Simulation summary

According to the study of a defect (r²SCAN, against HSE06's band edges), interstitial H in NaGe3P3 [Pmc21] has a defect's formation energy in mid-gap, under the growth that favours it of 1.33 eV.
At the DFT code (PBEsol) level, ZrO2: monoclinic ZrO2 with 3 O removed, in charge state +1, structure 3e0a90 shows an energy from the start of 0.26 eV.
According to r2SCAN, LiSbO3 [No. 12] has a density of 5.06 g/cm³, an energy above competing phases of 16 meV/atom and a cohesive energy of 4.37 eV/atom.
According to r2SCAN, LiUN2 [I41/amd] has an elongation of the equilibrium shape of 1, a flatness of the equilibrium shape of 1.13, a share of the equilibrium shape on its main form of face of 56 %, a mean surface energy of the equilibrium shape of 1.00 J/m², a formation energy of a 5 nm particle of -1.312 eV per atom and a sphericity of the equilibrium shape of 0.88.
According to r2SCAN, MgIn2Se4 [I-4] has an energy of formation of -0.9 eV per atom.
At the r2SCAN level, Ca2GaPaO6 [No. 14] shows a density of 6.19 g/cm³, an energy above competing phases of 64 meV/atom and a cohesive energy of 6.22 eV/atom.
According to r²SCAN+rVV10, GaAlAsP [P3m1] has a volume of 21 Å³ per atom.
According to r²SCAN+rVV10, the (103) surface of Zr2Au [I4/mmm] (remark: perhaps lowered by a distortion) has a surface energy of 1.8 J/m².
According to r2SCAN, Nd2Rh2AuSi3 [No. 38] has a density of 8.58 g/cm³, an energy above competing phases of -1 meV/atom and a states at Fermi level of 0.42 per eV per atom.
When IrAl (Pm-3m) is measured, the density is 13.709 g/cm³ (X-ray). According to r2SCAN, B2 IrAl [No. 221] has a density of 13.58 g/cm³, a cohesive energy of 6.40 eV/atom and a states at Fermi level of 0.184 per eV per atom.
At the r2SCAN level, YBi2O4Cl [No. 123] shows an electronic permittivity by r2SCAN of 5.14.
At the r2SCAN level, FeCo2Ni3P3 [Amm2] shows a net moment of 0.1 μB per atom.
According to r2SCAN, MgMoO3 [No. 12] has an energy of formation of -2.3 eV per atom.
According to a Pourbaix diagram (r²SCAN, with tabulated energies of ions and oxides), Ni4SnGe3 [Pmn21] (pH: 7) has a driving force to decompose in water at pH 7 and 1.23 V of 3.72 eV per atom, a share of its atoms other than O and H that dissolve or leave as gas at pH 7 and 1.23 V of 88 % and a volume of the solids with oxygen that it turns into at pH 7 and 1.23 V, over its own of 0.3.
At the rev-vdW-DF2 level, Pb7PtI16 [No. 12] shows a density of 6.08 g/cm³ and an energy above competing phases of 38 meV/atom.
At the r2SCAN level, Pd4PtSnP [No. 129] shows a density of 11.65 g/cm³, an energy above competing phases of 68 meV/atom, a cohesive energy of 4.58 eV/atom and a states at Fermi level of 0.46 per eV per atom.
According to our DFT code (PBEsol), GaAs: GaAs with 3 As removed, in charge state −1, structure 77fd20 has an energy from the start of -0.32 eV.
At the VASP (PBEsol with hybrid band edges) level, GaAs doped to 10^16.4 cm⁻³ with zinc, grown at 600 °C in 10^−1 bar of hydrogen with the anion chemical potential a fraction 0.2 of the way from the anion-poor to the anion-rich limit, and subsequently annealed at 400 °C (remark: an upper limit) shows a log10 of the compensating charge per cm³ of 12.
At the r2SCAN level, LaPd5 [P6/mmm] shows a net moment of 0.0 μB per atom.
At the r²SCAN+rVV10 level, Sc2CCl2 [No. 160] shows a density of 3.15 g/cm³, an energy above competing phases of 230 meV/atom and a cohesive energy of 5.40 eV/atom.
According to r²SCAN+rVV10, RbCuCl2 [No. 166] has a volume of 39 Å³ per atom.
According to r2SCAN, HoRuGa3 [No. 221] has an energy of formation of -0.6 eV per atom.
According to r²SCAN+rVV10, YPdAs [P4/nmm] has an energy of formation of -1.3 eV per atom.
At the PBE level, the (001) surface of CsBaNi4As4 [P4/mmm] (no spin) shows a work function of 1.1 eV.